GGA-PBE gives In6Se7 (P2_1/m) (remark: doubtful: the gap is so narrow that the bands may be crossed or inverted) a calculated min. direct gap of 0.069 eV. In the lab, In6Se7 (P21/m) shows a smallest direct gap of 0.81 eV (20 K, microthermoreflectance). HSE gives a 2D slab of BiSb3Se2Te4 (in-plane uniaxial ε = +0.8%, ⊥ shortest lattice translation) a calculated min. direct gap of 1.307 eV.